| formula | space group | system | functional | remark | result | lab value |
|---|---|---|---|---|---|---|
| Y₂Pt₆Si | R-3m | - | HSE06 | - | near-Fermi-level density of states (DOS, window half-width ≈ 0.4 eV) 0.256 states/eV per atom | - |
| CeRu₂Ge₂ | I4/mmm | - | PBEsol+SOC | - | near-Fermi-level density of states (DOS, window half-width ≈ 0.4 eV) 1.532 states/eV per atom; highest spin moment of any atom 0.464 Bohr magnetons; max. abs. orbital moment on a single atom 0.445 Bohr magnetons | ordered moment = 1.98 μB (for Ce, 1.5 K, neutron powder diffraction) |
| InGeS₃ | P-31m | ultrathin sheet, N = 4 layers | HISS | - | calculated electronic band gap 2.6 eV | - |
| Ge₂Sn₃SiC₆ | P1 | - | PBEsol | doubtful: the cell and its end members may not have kept one structure | mixing enthalpy with respect to Cm GeSi₂C₃ and Cm GeSn₂C₃ 81.12 meV per atom | - |
| Be₂Cd₂Zn₃S₇ | Cm | neutral S vacancy defect (next to 1 Be, 1 Cd and 2 Zn), 42-atom cell, μi = μi(pure element) | HSE06 | doubtful: it includes the strain energy of another functional's geometry | formation enthalpy 3.4 eV | - |
| Mg₂Ni₃In₃ | P6₃/mcm | neutral native Mg interstitial, periodic cell with 32 atoms | r2SCAN+rVV10 | - | near-Fermi-level density of states (DOS, window half-width ≈ 0.4 eV) 0.303 states/eV per atom | - |
| MoAl₄ | Cm | substitutional Sn on the Mo site (10-fold site), 1 out of 6 | BEEF-vdW | - | near-Fermi-level density of states (DOS, window half-width ≈ 0.4 eV) 0.270 states/eV per atom | - |
| YbAu₃(100) slab | Pmmn | 9.9 Å slab | PBEsol | - | E_vac − EF 4.0 eV | - |
| Sr₅InGa₅ | P-6m2 | substitutional La on the Sr site (5-fold site), 1 out of 15 | PBEsol | - | substitutional energy -0.4 eV | - |
| BaPdP | P2₁3 | neutral Pd on the P site, periodic cell with 24 atoms | r2SCAN | - | avg. 1NN radial relaxation around the defect (+ outward, − inward) 0.308 Å; largest displacement magnitude among host-lattice atoms 0.309 Å | - |
| Y5Ge3C | P63/mcm | Sn substituting for Ge, 16.7% Sn | r2SCAN | - | a-axis lattice constant 8.548 Å; c 6.520 Å; avg. dopant–NN distance (7 neighbors) 3.165 Å; atomic volume change ΔΩ/Ω0 2.189 % | - |
| Ti₆CN₂O₃ | C2/m | - | HSE12 | - | calculated electronic band gap 0.0 eV | - |
| Cs₂LiFeCl₆ | - | (110)-oriented film, thickness ≈ 14 Å, I substituted for the outermost Cl | r2SCAN | - | E_vac − EF 5.4 eV | - |
| InAlO₃(100) slab | Pnma | 5.2 Å slab | TASK | - | conduction band minimum below the vacuum level 3.3 eV | - |
| Bi₄Sb₂Se₄Te₅ | P1 | substitutional Pb on the Sb site (next to 4 Se and 2 Te), 1 out of 4 | MACE-MPA-0+D3(BJ) (machine-learned potential) | - | substitutional energy -0.5 eV | - |
| BeHgS₂(11-20) slab | R3m | 7.5 Å slab | r2SCAN | - | valence band maximum below the vacuum level 6.1 eV | - |